DFT results

In1 K1 Se2 [I4/mcm] by HSE06@PBE -> computed minimum vertical band gap 2.648 eV [lab value: In1 K1 Se2 (C2/c): band gap = 2.71 eV (film, UV/visible spectroscopy)]
NbMoSiC [P-6m2] by SevenNet-0 (machine-learned potential) -> G_VRH 56.14 GPa, VRH-averaged elastic modulus E 155.9 GPa, elastic modulus C11 292.5 GPa, elastic modulus C12 193.4 GPa, elastic modulus C13 213.7 GPa, elastic modulus C33 270.2 GPa
Mg2Si [Fm-3m], -1.5% uniaxial strain along [001] by PET-OMat-S (machine-learned potential) -> strain energy per atom 1.719 meV per atom, uniaxial stress σ (positive in tension) -1.671 GPa
C1 N1 V1 W1 [P3m1] by r2SCAN meta-GGA -> basal-plane ρλ 38.99 10⁻¹⁶ Ω m², ρλ along the c-axis 44.23 10⁻¹⁶ Ω m²